Calculated properties

We ran LAK on alabandite (manganous sulfide) and found that its V/N is 18.1 Å3/atom. As measured, it has a volume of 17.82 Å³/atom (diffraction).
We ran HSE06 on delta-caesium lead triiodide (Pnma) and found that its V/N is 47.5 Å3/atom. Experimentally, it has a volume of 44.39 Å³/atom (293 K, diffraction).
We ran PBEsol on CdCl2-type nickelous iodide and found that its V/N is 27.2 Å3/atom.
We ran r2SCAN-L on Cs2AgVS4 (Fddd) and found that its V/N is 31.3 Å3/atom. When it is measured, the volume is 30.87 Å³/atom (diffraction).
When barium manganese trioxide (P63mc) is calculated with r2SCAN, the V/N is 13.7 Å3/atom. When BaMnO3 (P63/mmc) is measured, the volume is 13.54 Å³/atom (diffraction).
When Ag2GeS3 (Cmc21) is calculated with RPBE, the V/N is 24.2 Å3/atom. In the lab, it shows a volume of 22.06 Å³/atom (diffraction).
When demicheleite-(Cl) (BiSCl) (Pnma) is calculated with rev-vdW-DF2, the V/N is 25.8 Å3/atom. When it is measured, the volume is 25.79 Å³/atom (diffraction).
We ran HSEsol on thallium gallium ditelluride (I4/mcm) and found that its V/N is 29.9 Å3/atom. In the lab, it shows a volume of 30.48 Å³/atom (diffraction).